Simulation summary

Calculations on TiCu2 (Cmcm) (+1.5% uniaxial strain along [001]) with SevenNet-0 (machine-learned potential) yield an E_strain of 0.746 meV per atom and a uniaxial stress σ (positive in tension) of 1.177 GPa.

With HSE06, we obtain for 6H-ZnS (P63mc) an average volume per atom of 19.9 Å3/atom. As measured, ZnS (10-layer polytype, P63mc) has a volume of 19.76 Å³/atom (diffraction).

Calculations on cubic LiVPtZn (F-43m) with HSE12s yield a calculated min. direct gap of 0.700 eV and a hole effective mass (harmonic mean over directions) of 0.288 m_e.

With LDA, we obtain for HgIn4P4Se (R3m) (remark: doubtful: the gap is so narrow that the bands may be crossed or inverted) a calculated band gap Eg of 0.06 eV.

Calculations on orthorhombic SiZr2N (Immm) with rMS-RPBEl (remark: doubtful: it includes the strain energy of another functional's geometry) yield a formation enthalpy of -0.50 eV/atom.

Calculations on bismuthinite (Bi2S3) with rev-vdW-DF2 yield a conduction-band effective mass of 0.50 m_e. As measured, Bi2S3 (Pnma) has an electron mass of 0.76 m_e (polycrystal, 3.4e+19 carriers per cm³, 295 K).

Calculations on monoclinic ZrSn3TeS7 (Pm) with HSE06+D3(BJ) yield a D(E) averaged from about 0.4 eV below to about 0.4 eV above EF of 0.084 states/eV per atom.

Calculations on monoclinic ordered Ga0.5Al0.5N (C2/m) with GGA-PBEsol yield an average volume per atom of 11.7 Å3/atom.